First-principles data

When CrAl₃Ga (R-3m, No. 166) is calculated with HSE06, the enthalpy of formation is 0.1 eV per atom.

We ran PBEsol on Sr2AgGa (P4/mmm) and found that its cell volume per atom is 28 Å³ per atom.

We ran LDA on AlZr₄InC₂ (P-6m2, No. 187) and found that its cell volume per atom is 17 Å³ per atom.

We ran r2SCAN on ordered Hg₀.₅Zn₀.₅Se (Cm, No. 8) and found that its direction-averaged hole mass m_h (harmonic mean) is 0.111 mₑ.

We ran PBEsol on Y2In2AlN5 (R-3m) (+4.5% shear strain between [0001] and [11-20]) and found that its calculated electronic band gap is 1.3 eV.

When MgRh5 (P-62m) (+1% biaxial strain in the (0001) plane) is calculated with PBEsol, the calculated electronic band gap is 0.0 eV.

When Ba₂NaIn (Fm-3m, No. 225) is calculated with r2SCAN (remark: without LO-TO splitting), the top zone-centre optical mode is 121 cm⁻¹.

When Ba₂CaB₂O₆ (R-3m, No. 166) is calculated with PET-OMAD-S (machine-learned potential), the cell volume per atom is 14 Å³ per atom. In experiments on Ba2CaB2O6 (C2/m), the volume is 13.76 Å³/atom (diffraction).

We ran PET-OMAD-S (machine-learned potential) on SrAl2S4 (I422) and found that its bulk modulus B is 39 GPa.

We ran PET-OMAD-S (machine-learned potential) on YScAs₂ (R-3m, No. 166) and found that its cell volume per atom is 22 Å³ per atom.

We ran HSE06 on LiZn₂GaS₄ (I-42m, No. 121) and found that its calculated electronic band gap is 3.7 eV.

We ran r2SCAN+D3(BJ) on SiP (R-3m) (+1% biaxial strain in the (0001) plane) and found that its calculated electronic band gap is 0.6 eV. In the lab, unstrained SiP (Cmc21) shows a band gap of 1.71 eV.

We ran PBEsol on SrAu2PdGe (Imm2) (remark: without LO-TO splitting) and found that its top zone-centre optical mode is 223 cm⁻¹.

We ran PBEsol on BaSnO₃ (barium stannate) (R-3c, No. 167) and found that its ρ is 7.205 g/cc, its mean distance to the closest neighbouring atom is 2.222 angstrom, its cell length a is 5.831 angstrom, its lattice parameter c is 14.28 angstrom and its average distance from the Ba site to its 3 nearest neighbors is 2.860 angstrom. Measurements on BaSnO3 (cubic, Pm-3m) find a density of 7.24 g/cm³ (298 K).

We ran GAM on HgTa2O6 (Imm2) (remark: doubtful) and found that its direction-averaged hole mass m_h (harmonic mean) is 3.006 mₑ.

We ran r2SCAN on LuPt (Cmcm) (on the lattice of YPt) and found that its lowest optical phonon frequency at Γ (imaginary shown as negative) is 71.61 cm⁻¹, its total EPC strength λ is 0.366 and its conduction-electron mean free path at room temperature is 8.117 nm.

We ran optB88-vdW on W₃TaSi₈ (P4/mmm, No. 123) and found that its calculated electronic band gap is 0.0 eV.

We ran AM05 on PdPt₂Sb₂ (R-3m, No. 166) (remark: without LO-TO splitting) and found that its top zone-centre optical mode is 179 cm⁻¹.

When KBC (P-6m2) is calculated with PET-OMAD-S (machine-learned potential), the cell volume per atom is 11 Å³ per atom.

When rock-salt hafnium nitride (Fm-3m, No. 225) (-2.4% uniaxial strain along [111]) is calculated with r2SCAN, the cell length a is 4.512 angstrom, the ρ is 13.93 g/cc, the mean distance to the closest neighbouring atom is 2.256 angstrom, the shortest bond length from Hf to its first coordination sphere is 2.256 angstrom, the longest Hf–neighbour distance in the first coordination sphere is 2.256 angstrom and the average transverse strain is 0.732 %. As measured, unstrained HfN (cubic, Fm-3m) has a density of 13.9 g/cm³. As measured, unstrained HfN (rock-salt, Fm-3m) has a = 4.525 Å.

When HfNi₅ (Cmmm, No. 65) (+3% biaxial strain in the (100) plane, other dimensions held) is calculated with PBEsol (remark: without LO-TO splitting), the top zone-centre optical mode is 236 cm⁻¹.

We ran PBEsol on chalcopyrite magnesium silicon nitride (at 10 GPa) and found that its calculated electronic band gap is 3.4 eV. Experimentally, MgSiN2 (Pna21) at ambient pressure has a band gap of 5.6 eV (X-ray emission and absorption).

When Ru₂FePd₅ (I4/mmm, No. 139) is calculated with HSE06 (remark: not the ground state; doubtful; without LO-TO splitting), the top zone-centre optical mode is 214 cm⁻¹.

We ran OFR2 on ordered InP₀.₂₅Sb₀.₇₅ (R3m, No. 160) and found that its density of states within about 0.2 eV of the Fermi energy is 0.046 states/eV per atom.

We ran SOGGA on Ta6CN5 (P-6m2) and found that its density of states within about 0.4 eV of the Fermi energy is 0.269 states/eV per atom.

When AuPdSn (P4/nmm, No. 129) is calculated with r2SCAN, the cell volume per atom is 19 Å³ per atom.

When Y2NiZn (Fm-3m) is calculated with optB88-vdW, the calculated electronic band gap is 0.0 eV.

We ran rev-vdW-DF2 on ordered Sn₀.₇₅Ge₀.₂₅S₂ (P1, No. 1) and found that its direction-averaged hole mass m_h (harmonic mean) is 0.723 mₑ and its E_mix (ref. SnS₂ and GeS₂, both P21) is -8.210 meV/atom.

We ran GAM on NaGeCl₃ (R3c, No. 161) (+0.75% biaxial strain in the (0001) plane) and found that its static k value is 6.

When TeO₃ (tellurium trioxide) (R-3c, No. 167) (+1.6% biaxial strain in the (10-10) plane, other dimensions held) is calculated with PBEsol (remark: without LO-TO splitting), the top zone-centre optical mode is 766 cm⁻¹.

We ran PBEsol on W₂CrSi₂C₅ (P3m1, No. 156) (on the lattice of W2HfSi2C5) and found that its density of states within about 0.2 eV of the Fermi energy is 0.420 states/eV per atom, its spin polarization near the Fermi level is 2.78 % and its highest spin moment of any atom is 1.397 μB.

We ran CAM-B3LYP+SOC on In₂Ti₂O₇ (C2/m, No. 12) (-3% biaxial strain in the (001) plane) and found that its lowest optical phonon frequency at Γ (imaginary shown as negative) is 99.07 cm⁻¹.